Relaxed structures from a DFT study of Co on Si's site in Si2ON2 (Cmc21)

They can include metastable forms and reference structures, such as a clean host or a free molecule. Learned potentials proposed many of the starting structures, and made any amorphous part.

A periodic cell (CoN32O16Si31, net moment 3 μB), relaxed in DD-RSH-CAM with forces of up to 0.27 eV/Å left:
80
Lattice="8.8846 -5.5009 0 -8.8846 -5.5009 0 0 -5.5009 -9.712" pbc="T T T"
Si 2.936 -12.916 -9.704
Si -1.572 -10.195 -9.695
Si 1.583 -10.203 -9.704
Si 7.177 -10.15 -9.698
Si -2.833 -7.426 -9.709
Si 2.84 -7.447 -9.696
O -4.478 -12.593 -9.569
O 4.497 -12.561 -9.588
Co -7.396 -10.083 -9.612
O -0.205 -15.196 -9.497
O 0.005 -9.935 -9.491
N 1.99 -11.694 -8.953
N 2.504 -8.969 -8.952
N 2.676 -14.373 -8.903
N -1.991 -11.688 -8.938
N 6.917 -11.673 -8.934
N -2.461 -8.926 -8.937
N 6.235 -8.932 -8.941
N 1.944 -6.271 -8.918
Si 1.583 -11.854 -7.293
Si -1.565 -11.836 -7.282
Si -5.937 -9.069 -7.258
Si -2.824 -9.067 -7.261
Si 2.846 -9.086 -7.275
Si 5.966 -9.066 -7.261
Si -1.564 -6.298 -7.276
Si 1.582 -6.33 -7.283
O 0.007 -12.131 -7.09
O -4.378 -9.348 -6.962
O 4.407 -9.336 -6.976
O 0.002 -6.542 -7.029
N -2.476 -13.074 -6.513
N 2.488 -13.084 -6.511
N -6.865 -10.332 -6.524
N -1.923 -10.328 -6.519
N 1.953 -10.348 -6.529
N 6.883 -10.316 -6.515
N -2.435 -7.568 -6.509
N 2.435 -7.601 -6.504
Si 1.574 -10.203 -4.872
Si -6.002 -7.454 -4.865
Si -2.855 -7.427 -4.854
Si 2.862 -7.435 -4.868
Si 6.016 -7.433 -4.852
Si -1.57 -4.681 -4.862
Si 1.585 -4.692 -4.873
Si -1.565 -10.184 -4.85
O 0.009 -4.426 -4.671
O 0.01 -9.928 -4.609
O -4.433 -7.175 -4.635
O 4.438 -7.184 -4.637
N -1.991 -11.673 -4.088
N 1.967 -11.71 -4.127
N -6.429 -8.935 -4.091
N -2.448 -8.921 -4.09
N 2.471 -8.939 -4.107
N 6.442 -8.921 -4.084
N -1.979 -6.168 -4.082
N 1.98 -6.184 -4.09
Si 2.939 -9.021 -2.478
Si -7.33 -6.396 -2.487
Si -2.884 -9.062 -2.437
Si -1.571 -6.334 -2.422
Si 1.577 -6.329 -2.429
Si 7.277 -6.303 -2.424
Si -2.82 -3.581 -2.422
Si 2.852 -3.584 -2.434
O -0.013 -11.999 -2.231
O 4.476 -9.358 -2.215
O -4.46 -9.316 -2.244
O 0.005 -6.609 -2.226
N 2.04 -10.36 -1.77
N -2.061 -10.342 -1.656
N -6.451 -7.591 -1.664
N -2.47 -7.581 -1.658
N 2.473 -7.593 -1.663
N 6.468 -7.6 -1.656
N 1.975 -4.84 -1.659
N -1.96 -4.841 -1.649
Si -2.914 -7.42 -0.001

A periodic cell (CoN32O16Si31, charge -4, net moment 1 μB), relaxed in DD-RSH-CAM:
80
Lattice="8.8846 -5.5009 0 -8.8846 -5.5009 0 0 -5.5009 -9.712" pbc="T T T"
Co 1.069 -15.629 -9.697
Si 2.88 -12.977 -9.697
Si 2.827 -7.417 -9.7
Si -1.252 -15.605 -9.64
O -4.448 -12.694 -9.586
O 4.456 -12.591 -9.585
O -0.007 -9.934 -9.534
N -2.001 -11.673 -8.966
N 1.974 -11.681 -8.958
N 6.96 -11.685 -9.028
N 2.5 -8.978 -8.964
N -2.483 -8.914 -8.981
N -2.466 -14.424 -8.95
N 2.523 -14.375 -8.909
N 1.963 -6.297 -8.889
O 8.547 -10.243 -8.11
Si -1.261 -6.03 -7.442
Si -1.589 -11.802 -7.305
Si 1.584 -11.844 -7.298
Si -5.989 -9.076 -7.324
Si 2.872 -9.071 -7.293
Si 6.026 -9.075 -7.304
Si -2.823 -8.966 -7.29
Si 1.602 -6.333 -7.29
O -0.008 -12.065 -7.105
O 4.443 -9.324 -7.089
O -4.394 -9.274 -7.029
O 0.09 -6.749 -6.833
N -1.96 -10.297 -6.555
N -2.381 -7.498 -6.575
N -2.47 -13.059 -6.531
N 2.442 -13.092 -6.506
N -6.802 -10.359 -6.488
N 1.99 -10.342 -6.529
N 2.52 -7.596 -6.503
N 6.765 -10.342 -6.44
Si -2.833 -7.407 -4.951
Si -1.57 -10.163 -4.886
Si 1.599 -10.196 -4.856
Si 2.888 -7.451 -4.86
Si -6.015 -7.445 -4.871
Si 6.039 -7.427 -4.867
Si -1.599 -4.696 -4.861
Si 1.591 -4.704 -4.88
O 0.015 -9.921 -4.684
O -4.431 -7.182 -4.694
O 0 -4.455 -4.686
O 4.465 -7.169 -4.631
N -1.97 -11.665 -4.139
N 1.973 -11.706 -4.125
N -6.451 -8.928 -4.094
N -2.452 -8.901 -4.135
N 2.491 -8.933 -4.111
N 6.449 -8.91 -4.086
N -1.999 -6.17 -4.074
N 2.002 -6.187 -4.086
Si -2.865 -9.087 -2.46
Si 2.829 -9.105 -2.412
Si -7.334 -6.284 -2.434
Si -1.586 -6.328 -2.431
Si 1.595 -6.332 -2.428
Si 7.28 -6.281 -2.44
Si -2.872 -3.554 -2.435
Si 2.834 -3.541 -2.433
O -0.031 -12.124 -2.317
O -4.47 -9.257 -2.294
O 4.441 -9.321 -2.258
O 0.003 -6.554 -2.248
N 1.929 -10.322 -1.794
N -2.087 -10.354 -1.725
N -6.478 -7.582 -1.663
N -2.451 -7.587 -1.678
N 2.474 -7.572 -1.673
N 6.425 -7.583 -1.691
N -1.99 -4.827 -1.672
N 1.981 -4.83 -1.67
Si -2.871 -7.475 -0.014
Si -1.6 -4.672 -0.008
Si 1.585 -4.696 -0.002
Si -2.849 -1.876 -0.021

A periodic cell (CoN32O16Si31, charge -4, net moment 3 μB), relaxed in DD-RSH-CAM with forces of up to 0.18 eV/Å left:
80
Lattice="8.8846 -5.5009 0 -8.8846 -5.5009 0 0 -5.5009 -9.712" pbc="T T T"
Si -1.603 -10.175 -9.71
Si 2.807 -7.414 -9.711
Si -1.221 -15.606 -9.576
O -4.468 -12.681 -9.576
O 4.468 -12.586 -9.596
O -0.008 -9.943 -9.531
N -2.011 -11.672 -8.957
N 1.982 -11.682 -8.969
N 6.965 -11.69 -9.002
N 2.489 -8.975 -8.978
N -2.481 -8.914 -8.97
N -2.475 -14.42 -8.934
N 2.54 -14.361 -8.914
N 1.899 -6.304 -8.917
O 8.508 -10.236 -8.015
Si -1.287 -6.03 -7.404
Si -1.589 -11.808 -7.299
Si 1.587 -11.843 -7.308
Si -5.985 -9.075 -7.326
Si 2.862 -9.062 -7.308
Si 6.018 -9.08 -7.29
Si -2.825 -8.976 -7.28
Si 1.563 -6.328 -7.305
O -0.005 -12.072 -7.117
O 4.43 -9.31 -7.092
O -4.397 -9.292 -7.033
O 0.068 -6.762 -6.809
N -2.395 -7.512 -6.557
N -2.464 -13.064 -6.521
N 2.453 -13.091 -6.52
N -6.814 -10.357 -6.505
N -1.958 -10.303 -6.545
N 1.984 -10.337 -6.545
N 2.512 -7.581 -6.529
N 6.706 -10.362 -6.404
Si -1.566 -10.161 -4.877
Si 1.6 -10.194 -4.87
Si -6.018 -7.452 -4.883
Si -2.839 -7.414 -4.935
Si 2.891 -7.44 -4.888
Si 6.045 -7.424 -4.86
Si 1.581 -4.706 -4.892
Si -1.613 -4.699 -4.846
O 0.02 -9.909 -4.682
O -4.438 -7.189 -4.684
O -0.009 -4.465 -4.692
O 4.466 -7.16 -4.643
N 1.959 -11.717 -4.157
N -1.962 -11.664 -4.131
N -6.454 -8.935 -4.104
N -2.452 -8.904 -4.12
N 2.51 -8.928 -4.143
N 6.461 -8.9 -4.07
N -2.006 -6.175 -4.059
N 1.999 -6.188 -4.098
Si 2.859 -9.101 -2.452
Si -7.32 -6.292 -2.465
Si -2.86 -9.096 -2.443
Si -1.589 -6.334 -2.419
Si 1.593 -6.337 -2.438
Si 7.29 -6.269 -2.43
Si -2.85 -3.547 -2.422
Si 2.838 -3.548 -2.443
O -0.018 -12.103 -2.318
O -4.468 -9.263 -2.291
O 4.461 -9.302 -2.264
O 0.004 -6.567 -2.247
N 1.988 -10.338 -1.854
N -2.078 -10.354 -1.706
N -6.478 -7.589 -1.679
N -2.458 -7.589 -1.664
N 2.476 -7.581 -1.685
N 6.455 -7.582 -1.678
N -1.985 -4.83 -1.662
N 1.979 -4.834 -1.681
Co 1.153 -10.075 -0.034
Si -2.887 -7.476 -0.001
Si 2.898 -7.464 0.001
Si 1.582 -4.699 -0.013
Si -2.833 -1.873 -0.013

A periodic cell (CoN32O16Si31, charge +1, atomic moments summing to 5.1 μB), relaxed in HSE06 with forces of up to 0.13 eV/Å left:
80
Lattice="8.8846 -5.5009 0 -8.8846 -5.5009 0 0 -5.5009 -9.712" pbc="T T T"
Si -2.887 -12.903 -9.71
Si -1.57 -10.184 -9.71
Si 7.185 -10.167 -9.679
O -4.464 -12.555 -9.488
O 4.476 -12.586 -9.524
O 0.003 -9.865 -9.466
O -0.157 -15.355 -9.266
N 1.95 -11.703 -8.96
N 2.504 -8.963 -8.967
N -2.483 -8.938 -8.95
N -2.598 -14.417 -8.945
N 2.587 -14.368 -8.915
N -6.902 -11.737 -8.932
N -1.956 -11.682 -8.947
N 6.884 -11.681 -8.938
Si -1.571 -11.832 -7.277
Si 1.57 -11.833 -7.28
Si -2.839 -9.081 -7.277
Si 2.861 -9.086 -7.281
Si 5.991 -9.065 -7.258
Si -1.597 -6.317 -7.282
Si -5.984 -9.069 -7.215
Si 1.559 -6.336 -7.24
O 0.003 -12.164 -7.06
O -4.421 -9.415 -7.056
O -0.012 -6.646 -7.097
O 4.423 -9.389 -7.008
N -2.492 -13.065 -6.515
N 2.495 -13.068 -6.518
N -6.927 -10.322 -6.531
N -1.93 -10.322 -6.519
N 1.937 -10.324 -6.538
N 6.918 -10.317 -6.523
N -2.486 -7.575 -6.517
N 2.489 -7.573 -6.528
Si 1.575 -10.175 -4.863
Si -6.009 -7.429 -4.853
Si 2.889 -7.419 -4.864
Si -1.58 -4.671 -4.856
Si 1.565 -4.679 -4.853
Si -1.562 -10.166 -4.846
Si -2.865 -7.423 -4.847
Si 6.03 -7.412 -4.844
O 0.011 -9.847 -4.602
O -4.441 -7.118 -4.613
O 4.454 -7.094 -4.613
O -0.002 -4.367 -4.629
N -1.942 -11.668 -4.086
N 1.935 -11.701 -4.132
N -6.395 -8.941 -4.108
N -2.485 -8.927 -4.09
N 2.519 -8.932 -4.131
N 6.409 -8.921 -4.095
N -1.958 -6.174 -4.096
N 1.951 -6.187 -4.111
Si 2.922 -9.058 -2.477
Si -7.313 -6.358 -2.471
Si -2.876 -9.07 -2.426
Si -1.576 -6.335 -2.429
Si 1.56 -6.343 -2.447
Si 7.312 -6.311 -2.418
Si -2.832 -3.578 -2.428
Si 2.863 -3.603 -2.443
O 0.006 -12.093 -2.171
O -4.451 -9.385 -2.188
O 4.474 -9.375 -2.181
O -0.004 -6.67 -2.198
N 2.017 -10.344 -1.78
N -6.422 -7.598 -1.681
N -2.502 -7.567 -1.663
N 2.491 -7.582 -1.687
N 6.438 -7.582 -1.666
N -1.934 -4.829 -1.667
N 1.949 -4.845 -1.679
N -1.978 -10.317 -1.65
Co 1.477 -10.112 -0.079
Si 2.918 -7.36 -0.044
Si 1.563 -4.694 -0.013
Si 2.896 -1.986 -0.034
Si -2.839 -1.941 -0.007
